Calculated properties

formula; space group; case; experiment; method; calculated energy gap [eV]
Hg₃Mg₃Se₄S₂; Cm; -; -; PBE+D3(BJ); 0.46
ordered BaTe₀.₅Se₀.₅; P4/mmm; -; -; hybrid DFT (HSE06); 2.44
In₄As₂NSb; Pm; -; -; r2SCAN+D3(BJ); 0.00
MgGeN₂(11-20) surface; P3m1; 9.6 Å thick; MgGeN2 (Pna21): band gap = 4.28 eV (film, optical transmittance); HSE06@PBE; 2.06
4H-CdI2; P63mc; sheet, 3 layers; bulk CdI2 (P63mc): band gap = 3.47 eV (an indirect gap, at an unstated temperature, from the absorption edge); HSE06@PBE; 3.10
ordered TiGa₀.₅Al₀.₅(1 1 0) surface; P4/mmm; 6.0 Å thick; -; DFT (PBE); 0.00
Al2PSb; P-4m2; -; -; DFT-LDA; 0.54
SnSeS; Imma; -; SnSeS (alloy, P-3m1): band gap = 1.59 eV (nanostructure, diffuse reflectance); HSE06@PBE; 0.97
GaN(10-10) surface; -; 5.6 Å thick; bulk GaN (wurtzite, P63mc): band gap = 3.4 eV (optical); PBE0@PBE; 3.62
ordered Mg₀.₅Hg₀.₅S(11-20) surface; R3m; 8.1 Å thick; -; HSE06@PBE; 2.71
Al5P4As; I-4; (100) surface, 4.4 Å film; -; HSE06@PBE; 0.66
rocksalt InP(1 1 0) surface; -; 9.8 Å thick; bulk InP (phase not stated): band gap = 1.35 eV (direct, approximate); DFT (r2SCAN); 0.00
Sn₂GeSe₆; R-3; freestanding sheet, layer number N = 1; -; hybrid DFT (HSE06); 1.11
Al4In2P3As3; Cm; -; -; SCAN; 1.55
HfVN₂(11-20) surface; P-6m2; 4.5 Å thick; -; DFT (PBE); 0.00
ordered Sn₀.₅Si₀.₅O₂(0 1 0) surface; Cmmm; 9.6 Å thick; -; HSE06@PBE; 3.21